First-principles data

UOs<sub>3</sub>B<sub>2</sub> in P6/mmm, No. 191 / v2-sregTM / N(E) within ~0.4 eV of E<sub>F</sub> 0.671 states/eV per atom / spin polarization near the Fermi level 18.79 % / largest on-site spin moment 1.377 μB
In<sub>5</sub>Al<sub>2</sub>PAs<sub>6</sub> in I-4m2, No. 119, neutral In antisite on the As site (site 1 of 3), supercell size: 28 atoms, reference: pure elements / PET-OMat-S (machine-learned potential) / defect formation enthalpy ΔH<sub>f</sub> 2.39 eV
Mg<sub>4</sub>ZnNi<sub>3</sub>O<sub>8</sub> in P-6m2, No. 187 / HISS / net magnetic moment μ 0.38 μ_B/atom
La<sub>2</sub>IrIn<sub>8</sub> in Cmmm, No. 65, substitutional Hf impurity at the La site, 1 out of 6 / optB88-vdW / N(E) within ~0.4 eV of E<sub>F</sub> 0.407 states/eV per atom
K<sub>2</sub>CdSiTe<sub>4</sub> in I-42m, No. 121 / r²SCAN (remark: doubtful) / direction-averaged hole mass m<sub>h</sub> (harmonic mean) 0.707 mₑ
Au<sub>6</sub>Ag<sub>2</sub>In in C2/m, No. 12, (010) surface, 8.3 Å slab / EV93 / electron work function 4.07 eV
TiRhZn in P-3m1, No. 164, (11-20) surface, 6.5 Å slab / GGA-PBEsol / electron work function 4.36 eV
MnFeS<sub>3</sub> in P2<sub>1</sub>/m, No. 11, (110) surface, 11.2 Å slab / HSE (remark: doubtful) / electron work function 4.69 eV
MoPt<sub>12</sub>In<sub>3</sub> in P4/mmm, No. 123, neutral In-site vacancy (site 2 of 2), supercell size: 32 atoms, reference: pure elements / HSE (remark: doubtful: it includes the strain energy of another functional's geometry) / defect formation enthalpy ΔH<sub>f</sub> 3.26 eV
Ca<sub>2</sub>Ga<sub>2</sub>O<sub>5</sub> in Ima2, No. 46, substitutional Zn impurity at the Ga site (6-fold site), 1 out of 8 / AK13 (remark: doubtful: the moment doesn't fit the electron count, so bands are partly filled on this k-mesh) / total spin moment per cell 0.778 μB / largest on-site spin moment 0.119 μB
Rb2Cu2ZrS4 in C2/m, (010) surface, 3.8 Å film / LDA / electron affinity 2.25 eV
In<sub>4</sub>Ga<sub>3</sub>Sb<sub>7</sub> in R3, No. 146, substitutional S impurity at the Sb site (site 2 of 3), 1 out of 14 / r²SCAN / a-axis lattice constant 11.85 Å / lattice parameter c 11.06 Å / average distance from the dopant site to its 4 nearest neighbors 2.627 Å / relative change in volume per atom -0.655 %
Ni2AuSn4 in R-3m / r²SCAN / a-axis lattice constant 4.241 Å / lattice parameter c 26.61 Å [measured: a = 4.226 Å (diffraction)]
B2 ScIr in Pm-3m, (110) surface, 11.3 Å film / PET-OMAD-S (machine-learned potential) / surface energy 2.00 J m-2
Cs2Mn3Se4 in Ibam, Bi substituting for Mn (site 1 of 2), 1 in 12 / GGA-PBEsol (remark: not the ground state; doubtful: it relaxed to a cell whose proportions differ from the given one's by over 8%) / total spin moment per cell 54 μB / largest on-site spin moment 4.335 μB
Sc4Au3Cu in P4/mmm / r²SCAN / N(E) within ~0.4 eV of E<sub>F</sub> 0.695 states/eV per atom
AgInBi in Immm, No. 71, (001) surface, 11.7 Å slab / GGA-PBEsol / electron work function 4.30 eV
BaIrPdIn<sub>2</sub> in Cmme, No. 67, substitutional Cd impurity at the In site (5-fold site), 1 out of 12 / HSE / N(E) within ~0.4 eV of E<sub>F</sub> 0.432 states/eV per atom
La<sub>3</sub>Ir<sub>8</sub>In in R3m, No. 160, substitutional Ga impurity at the In site, 1 out of 4 / GGA-PBEsol / substitution energy E<sub>sub</sub> 0.10 eV
CaFeNiSi2 in I-4m2, Zn substituting for Fe, 1 in 5 / PET-OMat-S (machine-learned potential) / substitution energy E<sub>sub</sub> 0.70 eV
Hf<sub>3</sub>RhCo<sub>2</sub> in Cmmm, No. 65, (100) surface, 4.5 Å slab / SevenNet-l3i5 (machine-learned potential) / surface energy 1.16 J m-2
Zn<sub>3</sub>Cd<sub>3</sub>S<sub>2</sub>SeTe<sub>3</sub> in Cm, No. 8 / OFR2 / calculated band gap 0.84 eV
Ba2Rh3PdSb4 in P-4m2, neutral Sb vacancy (site 3 of 3), 30-atom cell, from the pure elements / GGA-PBEsol / defect formation enthalpy ΔH<sub>f</sub> 2.89 eV
SrPuO<sub>4</sub> in R-3m, No. 166 / GGA-PBEsol / formation enthalpy -2.89 eV/atom
ZrMnRh<sub>2</sub> in Fm-3m, No. 225, (110) surface, 6.6 Å slab / PBEsol+DMFT / long-time d-shell moment in the paramagnet (maximum over sites) 4.063 μB / max. d-shell μ<sub>inst</sub> 4.144 μB
MgCd<sub>2</sub>SnO<sub>4</sub> in Amm2, No. 38, neutral Mg self-interstitial, 32-atom host supercell / r²SCAN+rVV10 (remark: doubtful: a label or description may not fit the structure that was computed) / calculated largest gap near E<sub>F</sub> 0.482 eV
BaMg<sub>2</sub>SbBi in P3m1, No. 156, substitutional Te impurity at the Sb site, 1 out of 9 / HSE / substitution energy E<sub>sub</sub> -0.13 eV
Ge<sub>2</sub>Bi<sub>2</sub>S<sub>2</sub>Te<sub>3</sub> in R3m, No. 160 / LAK (remark: doubtful: it includes the strain energy of another functional's geometry) / formation enthalpy -0.04 eV/atom
Mg<sub>2</sub>ZrRh in F-43m, No. 216, neutral Rh-site vacancy, 32-atom host supercell / r²SCAN / average nearest-neighbor outward relaxation at the defect site 0.045 Å / maximum change in position of a host atom 0.075 Å
Sn2HfF8 in C2/m / rVV10 / direction-averaged hole mass m<sub>h</sub> (harmonic mean) 1.076 mₑ
LaNi<sub>2</sub>SbC in Cmcm, No. 63 / BEEF-vdW / formation enthalpy -0.33 eV/atom
Mg<sub>2</sub>HgSe<sub>2</sub>Te in Cmc2<sub>1</sub>, No. 36 / GLLB-SC / calculated band gap 2.62 eV